Calculated properties

rhombohedral AgBiSe2 (space group R-3m) | r2SCAN+rVV10 (remark: doubtful: it includes the strain energy of another functional's geometry) | ΔH_f: -0.33 eV atom⁻¹; vs experiment: AgBiSe2 (P-3m1): formation enthalpy = -94.1 kJ/mol, or -0.244 eV/atom (298 K, EMF)
ordered Ga₀.₅Al₀.₅P (space group Cm), -2.25% [010] uniaxial strain | DFT-PBE | largest Al–ligand distance in the first coordination shell: 2.380 angstrom | mean lateral strain ε_lat: 0.519 %
hafnium niobium oxide (HfNbO₄) (space group P2₁2₁2) | PET-OMat-S (machine-learned potential) | B_0: 201 GPa
HfSn3O8 (space group C2/m), +2.4% biaxial strain in the (001) plane | SevenNet-l3i5 (machine-learned potential) | atomic volume: 12.9 Å³ per atom
cadmium zinc tin oxide (CdZnSnO₄) (space group Imma) | DFT (LDA) | calculated E_g^dir: 0.419 eV
magnesium cadmium zinc sulfide (MgCd₂ZnS₄) (space group Pm), +1.2% (001) biaxial strain | DFT-PBEsol | frequency of the lowest Γ-point optical mode (negative values denote imaginary frequencies): 44.56 cm⁻¹ | mean high-frequency relative permittivity: 5.584 | long-wavelength index of refraction (isotropic average): 2.363
CoCrS₂Br₂, sheet | DFT (LDA) | magnetic moment: 0.48 μB/atom
beryllium cadmium zinc sulfide (Be₃Cd₂Zn₂S₇) (space group R3m), fixed Be₃Cd₂Zn₂Se₇ cell | DFT-PBEsol | calculated E_g^dir: 1.516 eV
CuPt-ordered GaP₀.₅As₀.₅ | DFT-PBEsol | atomic volume: 21.8 Å³ per atom
vanadium iron antimonide (VFeSb) (space group F4̄3m) | MS2 | calculated E_g^dir: 1.437 eV
Cs₄SnGeBr₁₂ (space group R3̄m), +1.12% shear deformation between [11̄00] and [0001] | PBE+D3 | calculated E_g^dir: 1.011 eV
TiMoSe₂Te₂ (space group P6̄m2), fixed WMoSe₂Te₂ cell | rev-vdW-DF2 | average nearest-neighbor distance ⟨d_NN⟩: 2.655 angstrom | mean distance d_avg of the 6 nearest atoms from the Ti site: 2.746 angstrom
ordered W₀.₂₅Mo₀.₇₅ (space group Cmmm) | DFT-r2SCAN | frequency of the lowest Γ-point optical mode (negative values denote imaginary frequencies): 105.0 cm⁻¹
PtPI, sheet | DFT-PBEsol (remark: doubtful) | E_vac − E_CBM: 3.81 eV
ordered Cd₀.₂Hg₀.₈Se (space group I4̄m2) | PBE+D3(BJ) (remark: doubtful: it includes the strain energy of another functional's geometry) | ΔH_f: -0.23 eV atom⁻¹
Sb₃GaSe₄Te₂, sheet, biaxial in-plane strain ε = +1% | HSE06@PBE | calculated E_gap: 0.85 eV
LiAsI₄ (space group C2/m) | DFT (LDA) | conduction-band effective mass: 0.33 m_e
CuCo₇ intermetallic (space group P4/mmm) | PET-OMat-S (machine-learned potential) | G_H: 87.59 GPa | Hill Young's modulus E_H: 225.9 GPa | c11: 243.8 GPa | c12: 142.4 GPa | c13: 149.2 GPa | c33: 242.0 GPa
InGa2AlO6 (space group R3) | DFT-PBE | atomic volume: 10.5 Å³ per atom
ordered Hf₀.₇₅Ti₀.₂₅O₂ (space group P4̄3m) | DFT-r2SCAN | static k value: 29.4
Zn₄SSeTe₂ (space group Pm) | PBE+D3(BJ) | ΔH_f: -0.53 eV atom⁻¹
ordered SnSe₀.₅Te₀.₅ (space group P4/mmm), fixed Pb₂SeTe cell | DFT-PBEsol | average nearest-neighbor distance ⟨d_NN⟩: 3.143 angstrom | mean distance d_avg of the 6 nearest atoms from the Sn site: 3.144 angstrom
titanium niobium nitride (Ti₂Nb₃N₅) (space group P6̄m2), +1.6% (0001) biaxial strain | DFT (LDA) | cell length a: 2.943 angstrom | unit-cell edge length c: 13.75 angstrom | density ρ: 7.154 g/cm³ | average nearest-neighbor distance ⟨d_NN⟩: 2.177 angstrom | smallest first-neighbour distance of titanium: 2.143 angstrom | largest Ti–ligand distance in the first coordination shell: 2.182 angstrom
NaSbOSe (space group R3m) | WC | frequency of the lowest Γ-point optical mode (negative values denote imaginary frequencies): 43.55 cm⁻¹
TiSi (space group Cmmm) | DFT-PBE (remark: without LO-TO splitting) | highest-frequency Γ mode without LO–TO splitting: 352 cm⁻¹
In₄AsN₃ (space group P4̄3m) | GFN1-xTB (tight binding) | atomic volume: 19.4 Å³ per atom
La₅Ni₆Ga₁₁ intermetallic (space group Cmmm) | DFT-PBE | atomic volume: 18.6 Å³ per atom
tungsten chromium oxide (WCrO₆) (space group P4/mmm), -3% (001) biaxial strain | PBEsol+U | magnetic moment: 0.02 μB/atom
Al₆As₅Sb (space group P3m1), -0.5% (0001) biaxial strain | GFN1-xTB (tight binding) | strain energy: 0.459 meV/atom | average in-plane normal stress (+ tensile, − compressive): -0.656 GPa
rock-salt NaF (space group Fm3̄m), +2% (111) biaxial strain | GW (G₀W₀@PBE) | calculated E_g^dir: 10.21 eV; vs experiment: unstrained NaF (Fm-3m): band gap = 11.5 eV
Au (space group Fm3̄m) | DFT-PBEsol | DOS near E_F (about ±0.2 eV): 0.285 states/eV per atom | average band velocity magnitude at E_F: 13.36 10⁵ m/s | G_H: 25.55 GPa | Hill Young's modulus E_H: 73.09 GPa | c11: 193.3 GPa | c12: 165.0 GPa; vs experiment: shear modulus = 28 GPa (fcc, 293 K), Young's modulus = 79 GPa (fcc), C11 = 192.44 GPa (single crystal, 296.5 K), C12 = 157 GPa (fcc)
cobalt nickel silicide (Co₃NiSi₈) (space group C2/m), +3% (100) biaxial strain | DFT-r2SCAN | atomic volume: 13.1 Å³ per atom